compound, symmetry, system, method, remark, result, lab value
Ga1 In1 N4 Sc2, Pmmm, "nitrogen-site arsenic (As_{N}) (next to 2 Ga and 4 Sc), substitution level 1/16", rev-vdW-DF2, doubtful: it includes the strain energy of another functional's geometry, energy of substitution 4.3 eV, -
Ba1 Cu4 P2, C2/m, "phosphorus-site selenium (Se_{P}), substitution level 1/10", hybrid DFT (HSE06), -, DOS within ~0.4 eV of EF 0.227 states/eV per atom, -
LaY5Bi6, C2/m, "(010) surface, 20.0 Å film", SOGGA, -, DOS within ~0.2 eV of EF 0.250 states/eV per atom, -
stishovite (SiO2), P42/mnm, "H substituting for O, 25% H", DFT (r2SCAN), -, c lattice constant 2.677 angstrom; per-atom volume change ΔV/V0 11.79 %, -
Cd6 Se5 Te1, P1, -, MACE-MPA-0 (machine-learned potential), -, ω_max(Γ) of the simulation cell 178.0 1/cm; formation energy referenced to the P3121 phases of CdTe and CdSe 10.28 meV per atom, -
Ga4 P3 Sb1, I4̄2m, "neutral vacancy on the antimony sublattice (V_{Sb}), 32 atoms per supercell, pure elements as reference", MS0, doubtful: it includes the strain energy of another functional's geometry, ΔEf 3.2 eV, -
Cd6 Pb2 Se5 Te3, P1, "neutral cadmium-on-tellurium antisite defect (Cd_{Te}) (site 3 of 3), 32 atoms per supercell, pure elements as reference", r2SCAN+SOC, doubtful: it includes the strain energy of another functional's geometry, ΔEf 2.7 eV, -
Ir1 La2 Na1 O6, P2₁/c, "neutral lithium in an interstitial position (Liᵢ), 40-site supercell", DFT (r2SCAN), -, max. displacement of host atoms 0.392 angstrom, -
Cs2 F5 In1, P4/mmm, "neutral vacancy on the fluorine sublattice (V_{F}) (5-fold site), 32 atoms per supercell, pure elements as reference", SevenNet-l3i5 (machine-learned potential), -, ΔEf 3.9 eV, -
Hg2 Se7 Zn5, Imm2, "neutral vacancy on the selenium sublattice (V_{Se}) (site 3 of 4), 28-site supercell", HSE12, -, calculated largest Eg near the Fermi energy 2.093 eV; calculated gap between the highest occupied and lowest unoccupied levels 2.093 eV, -
Cu1 S6 Sc5 Se2, R3m, -, PET-MAD-S 1.6 (machine-learned potential), -, formation energy from the elements -1.9 eV atom⁻¹, -
Cd1 K2 O2, Pbcn, "(010) face, 12.3-Å-thick slab", DFT (PBEsol), -, surface energy γ 0.6 J/m2, -
Pb2RuBiO6, P21/c, -, DFT (r2SCAN), not the ground state, largest atomic spin magnetic moment 1.724 Bohr magnetons, -
Cs2 Sb1 Tl1, Imm2, "(100) face, 11.5-Å-thick slab", DFT (r2SCAN), -, VBM depth below vacuum 2.1 eV, -
orthorhombic barium indate, -, "indium-site titanium (Ti_{In}) (4-fold site), substitution level 1/8", vdW-DF2, doubtful: it includes the strain energy of another functional's geometry, energy of substitution -5.5 eV, -
Y3InN2, P63/mmc, "neutral Y interstitial, 36-atom cell, from the pure elements", MACE-MPA-0 (machine-learned potential), -, ΔEf 1.5 eV, -
Sc2ZrCo3, P-3m1, "neutral Sc vacancy (site 1 of 3), 36-atom cell", DFT (PBEsol), -, DOS within ~0.4 eV of EF 0.670 states/eV per atom; spin polarisation near the Fermi level 7.10 %; M_tot per cell 3.887 Bohr magnetons; largest atomic spin magnetic moment 0.406 Bohr magnetons, -
Be2 Mg1 N2, P3̄m1, -, hybrid DFT (HSE06), -, unit-cell edge length a 2.931 angstrom; c lattice constant 5.051 angstrom; calculated density 3.108 g/cm3; ⟨dNN⟩ 1.846 angstrom; shortest nearest-neighbor distance 1.758 angstrom, "a = 2.955, c = 5.088 Å (diffraction)"
Cs1 La2 O4 Rb1, P6̄m2, "neutral vacancy on the cesium sublattice (V_{Cs}), 32-site supercell", DFT (r2SCAN), -, calculated largest Eg near the Fermi energy 3.748 eV; calculated gap between the highest occupied and lowest unoccupied levels 0.000 eV, -
As1 Ga7 P6, R3m, -, DFT (r2SCAN), -, calculated largest Eg near the Fermi energy 1.627 eV; calculated gap between the highest occupied and lowest unoccupied levels 1.627 eV, -
Hf2Pt12AlGa, I4/mmm, -, hybrid DFT (HSE06), -, calculated bandgap energy 0.0 eV, -
Cd3 Hg1 S1 Se3, Amm2, -, DFT (PBEsol), -, shear sound speed (polycrystalline) 1.595 km s⁻¹; Debye temperature derived from elastic moduli 177.6 K, -
Re6 Si1 Ta5, Cmmm, -, LDA (VWN), -, calculated bandgap energy 0.0 eV, -
Bi1 S5 Sb1 Sn2, Cm, -, DFT (PBEsol), -, calculated bandgap energy 0.0 eV, -
RbMgSb, P4/nmm, "neutral Sb vacancy, 48-atom cell", hybrid DFT (HSE06), -, calculated largest Eg near the Fermi energy 1.247 eV; M_tot per cell 1 Bohr magnetons; largest atomic spin magnetic moment 0.014 Bohr magnetons, -
Au4In3Sn2Sb, P3m1, "neutral Au vacancy (next to 1 Au, 4 In and 3 Sn), 30-atom cell", DFT (r2SCAN), -, DOS within ~0.4 eV of EF 0.383 states/eV per atom, -
H6 Rh1 Y1, R3̄m, "yttrium-site strontium (Sr_{Y}), substitution level 1/8", DFT (PBEsol), -, calculated largest Eg near the Fermi energy 0.860 eV; calculated gap between the highest occupied and lowest unoccupied levels 0.000 eV, -
Hf2 N4 Nb1 V1, P3m1, -, DFT (PBEsol), -, DOS within ~0.4 eV of EF 0.375 states/eV per atom, -
Co1 Pt2, Cmcm, "(001) face, 5.7-Å-thick slab", MEAM (force field), -, surface energy γ 2.3 J/m2, -
Br5 Cs1 Mg1 Rb2, Immm, -, DFT (PBEsol), without LO-TO splitting, highest phonon wavenumber at q = 0 (without LO–TO splitting) 240 1/cm, -
Hf1 La1 Rh2, P4/mmm, "(110) face, 9.2-Å-thick slab", DFT (r2SCAN), -, DOS within ~0.2 eV of EF 0.626 states/eV per atom, -
O3 Sn1 Ta1, C2, "tin-site indium (In_{Sn}) (site 2 of 2), substitution level 1/6", r2SCAN+D3(BJ)-ATM, "doubtful: the moment doesn't fit the electron count, so bands are partly filled on this k-mesh", M_tot per cell 0.772 Bohr magnetons; largest atomic spin magnetic moment 0.039 Bohr magnetons, -